crystal	symmetry	case	method	remark	result	experiment
t-hafnium oxide	-	-1.5% axial strain in the [001] direction	HSE06@PBE	-	calculated smallest direct gap 6.487 eV	unstrained HfO2 (monoclinic, P21/c): smallest direct gap = 5.61 eV (powder, 300 K, diffuse reflectance)
chalcopyrite CuGaTe2	I-42d	+1.5% uniaxial strain along [001], other dimensions held	PBE+D3	doubtful: the gap is so narrow that the bands may be crossed or inverted	calculated smallest direct gap 0.067 eV	unstrained CuGaTe2 (chalcopyrite, I-42d): band gap = 1.24 eV (direct)
ordered W<sub>0.5</sub>Mo<sub>0.5</sub>	No. 166	-	r²SCAN	-	density of states within about 0.2 eV of the Fermi level 0.715 states/eV per atom; mean Fermi velocity 6.946 10⁵ m/s; energy relative to the Cmme structure 427.7 meV/atom	-
KScSn2O6	P4/mmm	-	PBE	-	calculated band gap 1.21 eV	-
W<sub>3</sub>HfS<sub>8</sub>	No. 187	(0001) biaxial strain, ε = -1%	GFN1-xTB (tight binding)	-	volume 17.8 Å³/atom	-
Hf4ZrCN4	R3m	-	PBE	-	formation energy -1.62 eV/atom	-
aluminum antimonide (AlSb)	No. 194	-	HSEsol	-	calculated band gap 0.00 eV	AlSb (phase not stated): band gap = 1.6 eV (indirect, conduction minimum near X)
CoPd<sub>3</sub>Ge<sub>2</sub>Si<sub>2</sub>	No. 6	under 6 GPa pressure	r²SCAN	-	volume 14.1 Å³/atom	-
rutile NiF2	P42/mnm	-0.8% uniaxial strain along [110]	PBEsol+U	-	magnetic moment 0.00 μB/atom	-
FePdB	No. 46	-	PBEsol	-	magnetic moment 0.79 μB/atom	-
ReMo₂S₆	#8	-4.5% biaxial strain parallel to (001)	PBE	-	density of states within about 0.2 eV of the Fermi level 0.310 states/eV per atom	-
ordered CdSe<sub>0.5</sub>S<sub>0.5</sub>	No. 31	-	PBE	doubtful	static dielectric constant 11.6	-
HfZrNb<sub>2</sub>N<sub>4</sub>	No. 10	-	PBEsol	-	density of states within about 0.2 eV of the Fermi level 0.347 states/eV per atom	-
Nb<sub>2</sub>WMoS<sub>8</sub>	No. 25	+1% axial strain in the [100] direction	PBE+D3(BJ)	-	longest distance from S to its first shell of neighbours 2.463 Å; mean transverse strain -0.168 %	-
Y2Sc2GaN5	R3m	-	PBEsol	-	electron effective mass 0.27 m_e	-
SrMg<sub>4</sub>Zr	No. 187	-	LDA	-	density 3.076 g/cm³; mean distance to the nearest neighbour 2.993 Å; lattice constant a 5.962 Å; lattice constant c 9.682 Å; mean distance from the Zr site to its first shell of neighbours 2.826 Å	-
MnCoPt4Al2	R-3m	at 10 GPa	PBEsol	-	density of states within about 0.2 eV of the Fermi level 0.862 states/eV per atom; spin polarisation near the Fermi level -52.37 %; largest spin moment on one atom 3.602 μB	-
Ni3Pb2S2	R-3m	+1% biaxial strain in the (0001) plane	PBEsol	-	volume 17.4 Å³/atom	unstrained Ni3Pb2S2 (R-3m): volume = 17.51 Å³/atom (diffraction)
HgCdSTe	No. 160	-	RPBE	-	volume 32.7 Å³/atom	-
ScAlNb<sub>2</sub>O<sub>8</sub>	No. 21	(010) biaxial strain, ε = +1.2%	PBEsol	-	volume 12.3 Å³/atom	-
NbTaCSi	No. 160	under 10 GPa pressure	r²SCAN	-	density of states within about 0.2 eV of the Fermi level 0.620 states/eV per atom; mean Fermi velocity 5.199 10⁵ m/s	-
NaMgSb	No. 129	-	PBE+D4	doubtful: the cell isn't fully relaxed	volume 27.4 Å³/atom	volume = 27.57 Å³/atom (diffraction)
Ga<sub>2</sub>Al<sub>2</sub>As<sub>3</sub>Bi	No. 6	(001) biaxial strain, ε = +1.5%	PBE	-	longest distance from Ga to its first shell of neighbours 2.710 Å; strain normal to the (001) plane -0.706 %	-
KLaHf<sub>2</sub>O<sub>6</sub>	No. 38	under 4 GPa pressure	PBE0	-	calculated band gap 5.83 eV	-
wurtzite indium antimonide	-	-	LDA	doubtful	shear modulus (Hill average) 21.05 GPa; Young's modulus (Hill average) 54.86 GPa; elastic constant C11 76.48 GPa; elastic constant C12 36.39 GPa; elastic constant C13 24.86 GPa; elastic constant C33 92.59 GPa	InSb (F-43m): shear modulus = 23 GPa (isotropic average); InSb (zincblende, F-43m): Young's modulus = 61.9 GPa (isotropic polycrystal average)
hexagonal hafnium diboride	-	(0001) biaxial strain, ε<sub>∥</sub> = +2.4%, ε<sub>⊥</sub> = 0	MACE-MPA-0 (machine-learned potential)	-	energy relative to the unstrained cell 22.13 meV/atom; mean in-plane stress, positive in tension 14.46 GPa	-
ZrV<sub>2</sub>N<sub>3</sub>	No. 164	-	RPBE	-	calculated band gap 0.00 eV	-
InAlS<sub>3</sub>	No. 155	-	LDA	-	calculated smallest direct gap 1.658 eV	-
Hf<sub>2</sub>Pt<sub>2</sub>Se<sub>3</sub>S<sub>5</sub>	-	free-standing 2D crystal, +0.75% in-plane biaxial strain	AM05	-	electron affinity 4.69 eV	-
Hf<sub>2</sub>ZrNbS<sub>8</sub>	No. 164	(0001) biaxial strain, ε = -3%	PBE+D3(BJ)	-	density of states within about 0.4 eV of the Fermi level 0.204 states/eV per atom; energy relative to the unstrained cell 21.92 meV/atom; mean in-plane stress, positive in tension -5.807 GPa	-
ordered In<sub>0.5</sub>Al<sub>0.5</sub>Sb	No. 115	-	PBE0	-	calculated band gap 2.00 eV	-
AlB7As8	Fmm2	-	rev-vdW-DF2	-	electron effective mass 0.29 m_e	-